CaHfO$_{3}$ (calcium hafnate) (space group R3c, rhombohedral) by PBEsol0 => lowest optical phonon at the zone centre (negative if imaginary) 165.2 cm⁻¹
Sc$_{2}$SrSnO$_{6}$ (space group R3, rhombohedral) by PBEsol => energy of formation -2.9 eV/atom
LuCoC2 (space group Amm2) by MACE-MPA-0 (machine-learned potential) => highest zone-centre vibration of the computed cell 1283 cm⁻¹
Cu$_{2}$FeI$_{4}$ (space group I$\bar{4}$2m, tetragonal) by r²SCAN => volume 32 Å³/atom
Ag$_{2}$Ga$_{2}$SSe$_{3}$ (space group R3m, rhombohedral) by optB86b-vdW (remark: doubtful: it includes the strain energy of another functional's geometry) => energy of formation -0.1 eV/atom
CdMg$_{4}$S$_{4}$Se (space group I$\bar{4}$m2, tetragonal) by r2SCAN+D4 => lowest optical phonon at the zone centre (negative if imaginary) 53.14 cm⁻¹, mean electronic relative permittivity 4.157, long-wavelength refractive index (mean over directions) 2.039, birefringence (extraordinary less ordinary index) -0.006
zinc blende SiGe by GFN1-xTB (tight binding) (remark: without LO-TO splitting) => top optical phonon 332 cm-1; vs observed: Si0.5Ge0.5 (diamond-type random alloy, Fd-3m): highest zone-centre phonon = 490 cm⁻¹ (film, 300 K, Raman scattering)
MgCuAl (space group I4mm, tetragonal) by PBEsol => density of states within about 0.2 eV of the Fermi level 0.314 states/eV per atom, mean Fermi velocity 9.807 10⁵ m/s, shear modulus (Hill average) 30.31 GPa, Young's modulus (Hill average) 80.33 GPa, elastic constant C11 102.4 GPa, elastic constant C12 61.28 GPa